Computed values

According to optPBE-vdW, Ag₄Au (Immm, orthorhombic) has a mean atomic volume of 18.0 Å³/atom. At the PET-OMat-S (machine-learned potential) level, BiSn₄Ga₂As (Aem2, orthorhombic) shows a mean atomic volume of 32.9 Å³/atom. At the DFT (PBEsol) level, ScBiCu₂Se₄ (Amm2, orthorhombic) shows a mean atomic volume of 24.3 Å³/atom. At the r2SCAN meta-GGA level, Zn₄HgCdS₆ (P3m1, trigonal) shows a mean atomic volume of 21.6 Å³/atom. At the rev-vdW-DF2 level, MoSnSe₄ (Cm, monoclinic) shows a mean atomic volume of 23.2 Å³/atom. At the PET-OMat-S (machine-learned potential) level, SnNi₂La₂SiAs₂ (P4mm, tetragonal) shows a mean atomic volume of 21.6 Å³/atom. At the DFT (PBEsol) level, Sc4SeTe2 (R-3m) shows a mean atomic volume of 23.5 Å³/atom. At the MACE-MPA-0 (machine-learned potential) level, CoBaAgH₆ (F4̄3m, cubic) shows a mean atomic volume of 11.4 Å³/atom. At the HSE06 hybrid DFT level, SnRh₂Ba (P6₃/mmc, hexagonal) (-2% biaxial strain parallel to (101̄0)) shows a mean atomic volume of 23.8 Å³/atom. At the BLYP level, zincblende cobalt mononitride (+1% biaxial strain parallel to (110)) shows a mean atomic volume of 10.1 Å³/atom. According to r2SCAN meta-GGA, magnesium aluminate (R3m, rhombohedral) has a mean atomic volume of 9.4 Å³/atom. In experiments on MgAl2O4 (Fd-3m), the volume is 9.87 Å³/atom (diffraction). According to r²SCAN+rVV10, Pb₂S₃ (R3̄, rhombohedral) has a mean atomic volume of 26.8 Å³/atom.